crystal, space group, experimental value, theory, result
monoclinic GeTa2O6, Cc, -, r²SCAN, average linear thermal expansion coefficient at 300 K 3.4 10⁻⁶/K; mean coefficient of linear thermal expansion from 300 to 1000 K 4.5 10⁻⁶/K; mean linear CTE at 300 K (full QHA) 3.5 10⁻⁶/K; thermodynamic Gruneisen parameter (300 K) 0.50; isochoric temperature derivative of pressure at 300 K 1.2 MPa/K; relative volume increase due to zero-point motion 0.50 % of volume
tetragonal CoSn2, I4/mcm, -, r²SCAN, average linear thermal expansion coefficient at 300 K 16.9 10⁻⁶/K; mean coefficient of linear thermal expansion from 300 to 1000 K 17.4 10⁻⁶/K; mean linear CTE at 300 K (full QHA) 19.4 10⁻⁶/K; electronic contribution to the thermal expansion coefficient 0.1 10⁻⁶/K; thermodynamic Gruneisen parameter (300 K) 2.28; isochoric temperature derivative of pressure at 300 K 5.0 MPa/K
cubic Sr6SnO8, Fm-3m, -, r²SCAN, average linear thermal expansion coefficient at 300 K 10.4 10⁻⁶/K; mean coefficient of linear thermal expansion from 300 to 1000 K 11.4 10⁻⁶/K; mean linear CTE at 300 K (full QHA) 10.9 10⁻⁶/K; thermodynamic Gruneisen parameter (300 K) 1.36; isochoric temperature derivative of pressure at 300 K 2.8 MPa/K; relative volume increase due to zero-point motion 0.64 % of volume
monoclinic GaNbO4, C2/m, -, r²SCAN, average linear thermal expansion coefficient at 300 K 4.0 10⁻⁶/K; mean coefficient of linear thermal expansion from 300 to 1000 K 5.2 10⁻⁶/K; mean linear CTE at 300 K (full QHA) 4.0 10⁻⁶/K; thermodynamic Gruneisen parameter (300 K) 0.88; isochoric temperature derivative of pressure at 300 K 2.2 MPa/K; relative volume increase due to zero-point motion 0.59 % of volume
RhAs, Pnma, -, r²SCAN, average linear thermal expansion coefficient at 300 K 11.2 10⁻⁶/K; mean coefficient of linear thermal expansion from 300 to 1000 K 11.8 10⁻⁶/K; mean linear CTE at 300 K (full QHA) 12.1 10⁻⁶/K; electronic contribution to the thermal expansion coefficient 0.1 10⁻⁶/K; thermodynamic Gruneisen parameter (300 K) 2.22; isochoric temperature derivative of pressure at 300 K 5.6 MPa/K
Heusler Co2MnSn, -, -, r²SCAN, average linear thermal expansion coefficient at 300 K 11.5 10⁻⁶/K; mean coefficient of linear thermal expansion from 300 to 1000 K 12.6 10⁻⁶/K; mean linear CTE at 300 K (full QHA) 12.4 10⁻⁶/K; electronic contribution to the thermal expansion coefficient 0.4 10⁻⁶/K; thermodynamic Gruneisen parameter (300 K) 1.92; isochoric temperature derivative of pressure at 300 K 5.6 MPa/K
tetragonal UFe4Al8, I4/mmm, -, r²SCAN, average linear thermal expansion coefficient at 300 K 11.0 10⁻⁶/K; mean coefficient of linear thermal expansion from 300 to 1000 K 12.0 10⁻⁶/K; mean linear CTE at 300 K (full QHA) 11.5 10⁻⁶/K; thermodynamic Gruneisen parameter (300 K) 1.48; isochoric temperature derivative of pressure at 300 K 3.8 MPa/K; relative volume increase due to zero-point motion 0.64 % of volume
tetragonal Zn2TiO4, -, "Zn2TiO4 (alloy, Fd-3m): linear thermal expansion coefficient = 11.7 10⁻⁶/K (293 to 1298 K, high-temperature powder XRD)", r²SCAN, average linear thermal expansion coefficient at 300 K 8.6 10⁻⁶/K; mean coefficient of linear thermal expansion from 300 to 1000 K 10.1 10⁻⁶/K; mean linear CTE at 300 K (full QHA) 8.9 10⁻⁶/K; thermodynamic Gruneisen parameter (300 K) 1.49; isochoric temperature derivative of pressure at 300 K 4.5 MPa/K; relative volume increase due to zero-point motion 0.77 % of volume
orthorhombic YCoO3, Pnma, -, r²SCAN+U, average linear thermal expansion coefficient at 300 K 6.5 10⁻⁶/K; mean coefficient of linear thermal expansion from 300 to 1000 K 8.0 10⁻⁶/K; mean linear CTE at 300 K (full QHA) 6.6 10⁻⁶/K; thermodynamic Gruneisen parameter (300 K) 1.37; isochoric temperature derivative of pressure at 300 K 4.1 MPa/K; relative volume increase due to zero-point motion 0.76 % of volume
GaAl3N4, Cm, -, r²SCAN, average linear thermal expansion coefficient at 300 K 3.3 10⁻⁶/K; mean coefficient of linear thermal expansion from 300 to 1000 K 5.0 10⁻⁶/K; mean linear CTE at 300 K (full QHA) 3.3 10⁻⁶/K; thermodynamic Gruneisen parameter (300 K) 0.81; isochoric temperature derivative of pressure at 300 K 2.0 MPa/K; relative volume increase due to zero-point motion 0.78 % of volume
zircon LuVO4, -, "linear thermal expansion coefficient = 6.34 10⁻⁶/K (zircon, 298 to 1273 K, average over axes, high-temperature XRD)", r²SCAN, average linear thermal expansion coefficient at 300 K 3.8 10⁻⁶/K; mean coefficient of linear thermal expansion from 300 to 1000 K 4.8 10⁻⁶/K; mean linear CTE at 300 K (full QHA) 3.9 10⁻⁶/K; thermodynamic Gruneisen parameter (300 K) 0.70; isochoric temperature derivative of pressure at 300 K 1.7 MPa/K; relative volume increase due to zero-point motion 0.50 % of volume
cubic ZnTe, -, "linear thermal expansion coefficient = 8.19 10⁻⁶/K (cubic, 283 K), Grüneisen parameter = 0.07 (zincblende, low-temperature limit, from thermal expansion)", r²SCAN+rVV10, average linear thermal expansion coefficient at 300 K 8.2 10⁻⁶/K; mean coefficient of linear thermal expansion from 300 to 1000 K 8.6 10⁻⁶/K; mean linear CTE at 300 K (full QHA) 8.6 10⁻⁶/K; thermodynamic Gruneisen parameter (300 K) 0.90; isochoric temperature derivative of pressure at 300 K 1.3 MPa/K; relative volume increase due to zero-point motion 0.35 % of volume
Ce2RhIn8, P4/mmm, -, r²SCAN, average linear thermal expansion coefficient at 300 K 14.1 10⁻⁶/K; mean coefficient of linear thermal expansion from 300 to 1000 K 14.3 10⁻⁶/K; mean linear CTE at 300 K (full QHA) 15.4 10⁻⁶/K; thermodynamic Gruneisen parameter (300 K) 1.65; isochoric temperature derivative of pressure at 300 K 2.8 MPa/K; relative volume increase due to zero-point motion 0.34 % of volume
cubic Zn8Se7S, F-43m, -, r²SCAN, average linear thermal expansion coefficient at 300 K 8.0 10⁻⁶/K; mean coefficient of linear thermal expansion from 300 to 1000 K 8.5 10⁻⁶/K; mean linear CTE at 300 K (full QHA) 8.3 10⁻⁶/K; thermodynamic Gruneisen parameter (300 K) 0.90; isochoric temperature derivative of pressure at 300 K 1.6 MPa/K; relative volume increase due to zero-point motion 0.42 % of volume
Ca3Mo2O7, Cc, -, r²SCAN+U, average linear thermal expansion coefficient at 300 K 7.6 10⁻⁶/K; mean coefficient of linear thermal expansion from 300 to 1000 K 8.9 10⁻⁶/K; mean linear CTE at 300 K (full QHA) 7.8 10⁻⁶/K; thermodynamic Gruneisen parameter (300 K) 1.33; isochoric temperature derivative of pressure at 300 K 3.4 MPa/K; relative volume increase due to zero-point motion 0.70 % of volume
Ca2HfO4, Pbam, -, r²SCAN, average linear thermal expansion coefficient at 300 K 9.8 10⁻⁶/K; mean coefficient of linear thermal expansion from 300 to 1000 K 11.1 10⁻⁶/K; mean linear CTE at 300 K (full QHA) 10.2 10⁻⁶/K; thermodynamic Gruneisen parameter (300 K) 1.52; isochoric temperature derivative of pressure at 300 K 3.8 MPa/K; relative volume increase due to zero-point motion 0.76 % of volume
hexagonal Ti5Ge3O, P6_3/mcm, -, r²SCAN, average linear thermal expansion coefficient at 300 K 10.1 10⁻⁶/K; mean coefficient of linear thermal expansion from 300 to 1000 K 11.1 10⁻⁶/K; mean linear CTE at 300 K (full QHA) 10.6 10⁻⁶/K; electronic contribution to the thermal expansion coefficient 0.2 10⁻⁶/K; thermodynamic Gruneisen parameter (300 K) 1.80; isochoric temperature derivative of pressure at 300 K 4.8 MPa/K
galena (PbS), -, "linear thermal expansion coefficient = 19 10⁻⁶/K (galena, 300 K), Grüneisen parameter = 2 (NaCl type), volume = 25.86 Å³/atom (120 K, diffraction), density = 7.4 g/cm³ (galena)", r²SCAN+rVV10, average linear thermal expansion coefficient at 300 K 22.0 10⁻⁶/K; thermodynamic Gruneisen parameter (300 K) 2.56; isochoric temperature derivative of pressure at 300 K 3.9 MPa/K; relative volume increase due to zero-point motion 0.47 % of volume; average atomic volume at 300 K 26.76 Å³ per atom; theoretical density at a temperature of 300 K 7.42 g/cc
WC-type MoP, -, -, r²SCAN, average linear thermal expansion coefficient at 300 K 5.5 10⁻⁶/K; mean coefficient of linear thermal expansion from 300 to 1000 K 6.3 10⁻⁶/K; mean linear CTE at 300 K (full QHA) 5.6 10⁻⁶/K; electronic contribution to the thermal expansion coefficient 0.1 10⁻⁶/K; thermodynamic Gruneisen parameter (300 K) 1.49; isochoric temperature derivative of pressure at 300 K 3.7 MPa/K
tetragonal YPd2Si2, I4/mmm, -, r²SCAN, average linear thermal expansion coefficient at 300 K 10.6 10⁻⁶/K; mean coefficient of linear thermal expansion from 300 to 1000 K 11.2 10⁻⁶/K; mean linear CTE at 300 K (full QHA) 11.2 10⁻⁶/K; thermodynamic Gruneisen parameter (300 K) 1.92; isochoric temperature derivative of pressure at 300 K 4.3 MPa/K; relative volume increase due to zero-point motion 0.49 % of volume
Mo2C, P-31m, "Mo2C (β, P63/mmc): linear thermal expansion coefficient = 7.8 10⁻⁶/K (mean coefficient)", r²SCAN, average linear thermal expansion coefficient at 300 K 5.6 10⁻⁶/K; mean coefficient of linear thermal expansion from 300 to 1000 K 6.5 10⁻⁶/K; mean linear CTE at 300 K (full QHA) 5.7 10⁻⁶/K; electronic contribution to the thermal expansion coefficient 0.1 10⁻⁶/K; thermodynamic Gruneisen parameter (300 K) 1.89; isochoric temperature derivative of pressure at 300 K 5.1 MPa/K
orthorhombic antiperovskite Ba3SiO, -, -, r²SCAN+rVV10, average linear thermal expansion coefficient at 300 K 12.0 10⁻⁶/K; mean linear CTE at 300 K (full QHA) 12.8 10⁻⁶/K; thermodynamic Gruneisen parameter (300 K) 1.17; isochoric temperature derivative of pressure at 300 K 1.5 MPa/K; relative volume increase due to zero-point motion 0.43 % of volume; average atomic volume at 300 K 30.75 Å³ per atom
tetragonal Ca5Si3, I4/mcm, -, r²SCAN, average linear thermal expansion coefficient at 300 K 14.1 10⁻⁶/K; mean coefficient of linear thermal expansion from 300 to 1000 K 14.5 10⁻⁶/K; mean linear CTE at 300 K (full QHA) 15.0 10⁻⁶/K; electronic contribution to the thermal expansion coefficient -0.2 10⁻⁶/K; thermodynamic Gruneisen parameter (300 K) 1.23; isochoric temperature derivative of pressure at 300 K 1.8 MPa/K
cubic CdIn2S4, -, "linear thermal expansion coefficient = 8.4 10⁻⁶/K (spinel, 298 K)", r²SCAN, average linear thermal expansion coefficient at 300 K 8.5 10⁻⁶/K; mean coefficient of linear thermal expansion from 300 to 1000 K 9.2 10⁻⁶/K; mean linear CTE at 300 K (full QHA) 8.9 10⁻⁶/K; thermodynamic Gruneisen parameter (300 K) 1.13; isochoric temperature derivative of pressure at 300 K 1.9 MPa/K; relative volume increase due to zero-point motion 0.45 % of volume